| compound | symmetry | case | theory | remark | result | lab value |
|---|---|---|---|---|---|---|
| LaYO3 | P-3m1 | +1% biaxial strain in the (10-10) plane, other dimensions held | HSE06@PBE | - | calculated bandgap 5.75 eV | - |
| WSSe | P-3m1 | - | GFN1-xTB (tight binding) | - | V/N 17.9 Å³/atom | - |
| GeSn5 | P3m1 | - | GGA-PBEsol | - | lattice constant a 4.523 Å; c-axis lattice parameter 11.11 Å; theoretical density 5.622 g cm⁻³; mean nearest-neighbor separation 2.738 Å; d_min(Ge–first shell) 2.652 Å; first-shell Ge bond distance (max.) 2.730 Å | - |
| PbBF4I | F-43m | - | GGA-PBE | - | m_h* (harmonic average over directions) 1.496 m0 | - |
| NbW2RuO8 | Cmmm | +1.5% uniaxial strain along [001] | GGA-PBEsol | - | first-shell O bond distance (max.) 2.080 Å; avg. transverse strain ε_T -0.448 % | - |
| matlockite (PbFCl) | - | at 6 GPa | r2SCAN+rVV10 | - | calculated minimum direct band gap 3.988 eV | PbFCl (P4/nmm) at ambient pressure: optical gap = 4.59 eV (single crystal, transmission edge) |
| Al4HgMgO8 | F-43m | - | GGA-PBEsol | - | conduction-band effective mass 0.29 m0 | - |
| ordered Ge0.5Si2.5N4 | Pm | -1.2% uniaxial strain along [001] | GGA-PBEsol | - | V/N 10.7 Å³/atom | - |
| PbCu2O2 | C2/c | +3.38% shear strain between [001] and [010] | mBJ | - | calculated bandgap 0.55 eV | unstrained PbCu2O2 (C2/c): band gap = 1.7 eV (powder, optical measurement) |
| NaCl-type magnesium telluride | - | - | BLYP+D3(BJ) | - | m_h* (harmonic average over directions) 0.309 m0; Voigt–Reuss–Hill shear modulus 41.16 GPa; VRH-averaged elastic modulus E 99.07 GPa; Poisson's ratio from the Hill-averaged bulk and shear moduli 0.203; polycrystalline P-wave velocity 4.705 km s⁻¹; shear sound speed (polycrystalline) 2.871 km s⁻¹ | - |
| ordered GaAs0.4Sb0.6 | R3m | +3% uniaxial strain along [0001], other dimensions held | r2SCAN+D3(BJ) | - | elastic strain energy 8.884 meV per atom; σ (uniaxial, tension positive) 3.542 GPa | - |
| ZnCd5Te6 | P31m | - | Stillinger-Weber (force field) | - | V/N 33.0 Å³/atom | - |
| MoAgCsS4 | F-43m | - | GGA-PBEsol | without LO-TO splitting | highest-frequency Γ mode without LO–TO splitting 508 cm⁻¹ | - |
| CrBr2 (chromous bromide) | P-1 | -1% biaxial strain in the (001) plane | DFT-LDA | - | largest atomic spin magnetic moment 4.001 μ_B | - |
| fluorite-type nickel disilicide | - | - | DFT-LDA | - | density of states within about 0.2 eV of the Fermi energy 0.293 states/eV per atom; average band velocity magnitude at E_F 6.700 10⁵ m/s; direction-averaged Drude plasma frequency 5.596 eV; direction-averaged ρλ 12.71 10⁻¹⁶ Ω m² | plasma energy = 4.6 eV (Drude fit to optical constants) |
| LiTaO3 (lithium metatantalate) | R-3c | - | GGA-PBE | doubtful: it includes the strain energy of another functional's geometry | enthalpy of formation -2.79 eV/atom | LiTaO3 (hexagonal, R3c): formation enthalpy = -1419.2 kJ/mol (298 K) |
| MnZn2S3 | I-4m2 | - | r2SCAN+rVV10 | doubtful: it includes the strain energy of another functional's geometry | enthalpy of formation -1.07 eV/atom | - |
| W2Fe4ZnSn | R-3m | no spin | GGA-PBE | - | V/N 13.3 Å³/atom | - |
| PbSi3C4 | Cm | - | GGA-PBEsol | - | m_h* (harmonic average over directions) 0.611 m0 | - |
| NiPtCoFe | Pmmm | +2% uniaxial strain along [010] | DFT-LDA | - | V/N 11.6 Å³/atom | - |
| Ga4Al3P7 | R3m | - | GGA-PBEsol | - | V/N 20.3 Å³/atom | - |
| ZnSn2MgO4 | Pm | - | GGA-PBEsol | - | V/N 14.4 Å³/atom | - |
| HfSiC2 | P63mc | - | PW91 | - | enthalpy of formation -0.08 eV/atom | - |
| Ga4As3N | P-43m | - | GGA-PBEsol | doubtful | density of states within about 0.2 eV of the Fermi energy 0.090 states/eV per atom | - |
| SnCdLi2S4 | I-42m | - | PET-OMat-S+D3(BJ) (machine-learned potential) | - | elastic stiffness c44 20.97 GPa; Poisson's ratio from the Hill-averaged bulk and shear moduli 0.331; polycrystalline P-wave velocity 4.282 km s⁻¹; shear sound speed (polycrystalline) 2.155 km s⁻¹; elastic-constant Debye temperature T_D 256.6 K | - |
| Sn8Pd3Au5 | P-3m1 | -1.5% biaxial strain in the (0001) plane | GGA-PBEsol | - | density of states within about 0.4 eV of the Fermi energy 0.355 states/eV per atom; elastic strain energy 4.132 meV per atom; half-trace of the in-plane stress tensor (compression negative) -2.115 GPa | - |
| Mo2C (molybdenum hemicarbide) | Pbcn | +2% biaxial strain in the (001) plane | GGA-PBE | - | density of states within about 0.4 eV of the Fermi energy 0.606 states/eV per atom; elastic strain energy 15.00 meV per atom; half-trace of the in-plane stress tensor (compression negative) 9.610 GPa | - |
| TiRuSr2O6 | P4/mmm | at 8 GPa | GGA-PBE | - | V/N 11.8 Å³/atom | - |
| Zn5Cd5S2Se8 | Cm | - | GLLB-SC | - | calculated minimum direct band gap 1.496 eV | - |
| BiK4SbO5 | Amm2 | - | PBEsol+D3 | - | enthalpy of formation -1.40 eV/atom | - |
| MgGeN2 (magnesium germanium nitride) | P3m1 | - | HSE06 hybrid DFT | - | calculated bandgap 1.24 eV | MgGeN2 (Pna21): band gap = 4.28 eV (film, optical transmittance) |
| Ag5Cl4Br | I4/mmm | - | GFN1-xTB (tight binding) | without LO-TO splitting | highest-frequency Γ mode without LO–TO splitting 201 cm⁻¹ | - |